Simulation summary

DFT-PBE run on tetragonal Ga2Te5 [I4/m, No. 87] finished: mean atomic volume = 33.6 Å³/atom
DFT-PBEsol run on ScRuSi [P-62m] finished: mean atomic volume = 15.1 Å³/atom
DFT-PBE run on hexagonal Li2IrSi3 [P6_3/mmc, No. 194] finished: mean atomic volume = 14.3 Å³/atom
DFT (r2SCAN) run on monoclinic Na2CdO2 [P2_1/c, No. 14] finished: mean atomic volume = 15.0 Å³/atom
DFT (r2SCAN) run on trigonal K2FeIO6 [P-3m1, No. 164] finished: mean atomic volume = 16.4 Å³/atom
r2SCAN+D4 run on triclinic PClF2 [P-1, No. 2] finished: mean atomic volume = 22.2 Å³/atom
DFT (r2SCAN) run on tetragonal K2MgSnO4 [I-4, No. 82] finished: mean atomic volume = 16.8 Å³/atom
DFT-PBE run on cubic CaNi4In [F-43m, No. 216] finished: mean atomic volume = 14.7 Å³/atom
r2SCAN+rVV10 run on Li2WO4-IV finished: mean atomic volume = 9.9 Å³/atom; vs measured: volume = 10.36 Å³/atom (diffraction)
DFT-PBE run on orthorhombic PbI2 [Cmmm, No. 65] finished: mean atomic volume = 48.9 Å³/atom; vs measured: PbI2 (R-3m): volume = 41.84 Å³/atom (diffraction)
DFT-PBE run on tetragonal Zr2Mn [I4/mcm, No. 140] finished: mean atomic volume = 19.2 Å³/atom
r2SCAN+U+rVV10 run on Cs3Fe2Cl7F2 [Cm] finished: mean atomic volume = 28.0 Å³/atom
DFT (r2SCAN) run on ScNiSn [P-62m] finished: mean atomic volume = 17.5 Å³/atom; vs measured: ScNiSn (Pnma): volume = 18.03 Å³/atom (diffraction)
DFT (r2SCAN) run on tetragonal LaRhAs [I4_1md, No. 109] finished: mean atomic volume = 22.0 Å³/atom; vs measured: volume = 21.84 Å³/atom (diffraction)
DFT (r2SCAN) run on trigonal Cs2In3Br9 [P-3m1, No. 164] finished: mean atomic volume = 34.7 Å³/atom
DFT (r2SCAN) run on Al2S3 [R-3c] finished: mean atomic volume = 17.2 Å³/atom
DFT (r2SCAN) run on rhombohedral Zr2VCo3 [R-3m, No. 166] finished: mean atomic volume = 14.3 Å³/atom
DFT (r2SCAN) run on triclinic KBaNbO4 [P-1, No. 2] finished: mean atomic volume = 18.6 Å³/atom
r2SCAN+rVV10 run on GdMoO4Cl [C2/m] finished: mean atomic volume = 17.6 Å³/atom
DFT (r2SCAN) run on orthorhombic Cs2VAs2 [Ibam, No. 72] finished: mean atomic volume = 36.5 Å³/atom
r2SCAN+rVV10 run on monoclinic CoFeS4 [P2_1/c, No. 14] finished: mean atomic volume = 13.5 Å³/atom
HSEsol run on orthorhombic TlBaPO4 [Pnma, No. 62] finished: mean atomic volume = 15.7 Å³/atom
DFT-PBE run on CsFeSbI7 [R3m] finished: mean atomic volume = 49.5 Å³/atom
DFT (r2SCAN) run on orthorhombic Ti5CuP3 [Amm2, No. 38] finished: mean atomic volume = 14.1 Å³/atom
r2SCAN+rVV10 run on monoclinic FeTaTe3 [P2_1/m, No. 11] finished: mean atomic volume = 26.8 Å³/atom; vs measured: FeTaTe3 (P21): volume = 25.28 Å³/atom (diffraction)
r2SCAN+rVV10 run on SrPb4S5 [R-3m] finished: mean atomic volume = 26.5 Å³/atom
hybrid DFT (HSE06) run on rhombohedral TiSnO3 [R-3, No. 148] finished: mean atomic volume = 17.1 Å³/atom
r2SCAN+rVV10 run on CsSbP2S6 [P21] finished: mean atomic volume = 26.6 Å³/atom
DFT-PBE run on monoclinic Sc2MgAl2Si2 [C2/m, No. 12] finished: mean atomic volume = 18.0 Å³/atom
r2SCAN+U+rVV10 run on tetragonal BaSrFe2O4 [I-42m, No. 121] finished: mean atomic volume = 14.7 Å³/atom
DFT-PBE run on tetragonal Ta5OsB4 [P4/m, No. 83] finished: mean atomic volume = 12.3 Å³/atom
DFT (r2SCAN) run on tetragonal TlYCl2F2 [P4/mmm, No. 123] finished: mean atomic volume = 26.7 Å³/atom